First-principles data

r2SCAN run on ZrV2N (Cmmm) finished: a-axis lattice constant = 4.578 Å, unit-cell edge length b = 8.034 Å, c-axis length = 2.912 Å, ρ_calc = 6.424 g/cm^3, mean nearest-neighbour distance = 2.072 Å, distance from zirconium to the closest atom in its first coordination shell = 2.289 Å
GW (G₀W₀@r2SCAN) run on rock-salt thallous chloride finished: calculated smallest valence-to-conduction band gap at the same k-point = 3.738 eV [experiment: TlCl (Pm-3m): smallest direct gap = 3.42 eV]
r2SCAN+D3(BJ) run on HfZr2TaSe8 (P2/m) finished: mean density of states in a window of roughly ±0.4 eV centred on EF = 0.291 states/eV per atom
PBEsol run on MnNbZn₆ (#123) finished: average volume per atom = 13.8 Å3/atom
SCAN+rVV10 run on W (Im-3m), -1.5% uniaxial strain along [111] finished: average volume per atom = 15.5 Å3/atom [experiment: unstrained W (Im-3m): volume = 15.85 Å³/atom (diffraction)]
HSE06+D3 run on C₄H₁₅B₁₁Br₆Si (#2) finished: calculated VBM–CBM gap = 4.96 eV
HSE06 run on TaTiSi₄ (#13), (100)-plane biaxial strain: +0.75% finished: average volume per atom = 14.3 Å3/atom
HSE06 run on actinium sesquioxide (#164) finished: a-axis lattice constant = 4.077 Å, c-axis length = 6.319 Å, ρ_calc = 9.166 g/cm^3, mean nearest-neighbour distance = 2.527 Å, distance from oxygen to the closest atom in its first coordination shell = 2.454 Å, longest O–neighbour distance in the first coordination sphere = 2.822 Å [experiment: a = 4.07, c = 6.29 Å (hexagonal La2O3 type, X-ray diffraction), density = 9.19 g/cm³ (hexagonal La2O3 type, X-ray diffraction)]
r2SCAN run on MgScNO (Pbcm) finished: average electron effective mass = 0.67 mₑ
MACE-MPA-0 (machine-learned potential) run on Co4Fe3Pd (P-6m2) finished: frequency of the lowest Γ-point optical mode (negative values denote imaginary frequencies) = 82.62 cm⁻¹
GAM run on FeCuSn (Cmcm) finished: net magnetization = 0.00 μ_B/atom
rev-vdW-DF2 run on Ge₂Bi₂S₅ (#164) (remark: doubtful) finished: harmonic mean of the directional hole effective masses = 0.311 mₑ
r2SCAN run on In4Al2N3As3 (P3m1), at 1.5 GPa finished: mean density of states in a window of roughly ±0.4 eV centred on EF = 0.100 states/eV per atom
HSE06 run on L12 TiPd₃, (111)-plane biaxial strain: -1.2% (remark: doubtful: the average over energy may be far from the value at the Fermi level itself, and can even change the other way) finished: mean density of states in a window of roughly ±0.2 eV centred on EF = 0.291 states/eV per atom, average Fermi velocity = 3.235 10⁵ m/s
LDA run on MnGaGe (#129), FM state (remark: doubtful: the result may owe much to the strain of another method's geometry) finished: largest single-site spin moment (m_max) = 2.180 μ_B [experiment: MnGaGe (Cu2Sb type, P4/nmm): ordered moment = 1.66 μB (for Mn, M(I) site)]
optB88-vdW run on TiPt₃SiGe (#187) (remark: doubtful: the smearing may have much effect on the result) finished: mean density of states in a window of roughly ±0.2 eV centred on EF = 0.682 states/eV per atom, largest single-site spin moment (m_max) = 0.000 μ_B